Simulation summary

## SrPt2SiGe in I4mm
DFT-PBEsol results
atomic volume: 18.9 Å^3/atom

## NbRh in P4/mmm
DFT-r2SCAN results
atomic volume: 15.6 Å^3/atom
experiment: volume = 15.38 Å³/atom (diffraction)

## Cd4SeSTe2 in Aem2
optPBE-vdW results
atomic volume: 32.2 Å^3/atom

## MgScRhPt in P4_2/mmc
DFT-r2SCAN results
mass per unit volume: 9.527 g/cm³
average nearest-neighbor distance: 2.756 Å

## Al5C3N in P6_3mc
r²SCANh results
calculated band-gap energy: 1.71 eV
experiment: Al5C3N (alloy, P63/mmc): band gap = 2.2 eV

## La2YNi9 in R-3m
vdW-DF-C09 results
mean density of states in a window of roughly ±0.4 eV centred on EF: 1.000 states/eV per atom

## half-Heusler YNiBi, +2% biaxial strain in the (001) plane, other dimensions held
HSEsol results
calculated minimum direct band gap: 0.755 eV

## Nb3Ni2 in P63/mmc
DFT-HSE06 results
atomic volume: 16.2 Å^3/atom

## UOs2 in Fd-3m
PBEsol+U results
magnetic moment: 0.43 μB per atom

## OsRuRh8 in P2/m, -3% biaxial strain in the (100) plane, other dimensions held
DFT-r2SCAN results
remark: doubtful
strain energy: 62.98 meV atom⁻¹

## Ba5N2SeS in Cm, on the lattice of Sr5N2SeS
DFT-HSE06 results
calculated band-gap energy: 1.45 eV

## TiWPt2Si4 in P2/m
PET-OMat-S (machine-learned potential) results
Voigt–Reuss–Hill shear modulus: 69.54 GPa
Hill Young's modulus EH: 182.9 GPa
Voigt-Reuss-Hill Poisson ratio ν_VRH: 0.315
longitudinal sound velocity vl (polycrystalline): 5.034 km/s
S-wave velocity of the polycrystalline material: 2.617 km/s
Debye temperature ΘD from the average sound velocity: 353.5 K

## MgSiB4 in Pmmm
TM results
remark: doubtful: it includes the strain energy of another functional's geometry
energy per atom referenced to the P6/mmm atomic arrangement: 5.838 meV atom⁻¹

## VSi4 in Im-3m
MACE-MPA-0 (machine-learned potential) results
compression modulus: 113 GPa

## SnCd2STe2 in Imm2, on the lattice of SnGe2STe2
BLYP results
mean density of states in a window of roughly ±0.2 eV centred on EF: 0.227 states/eV per atom

## Cs4Na2SbP in P-6m2
DFT-HSE06 results
calculated band-gap energy: 0.93 eV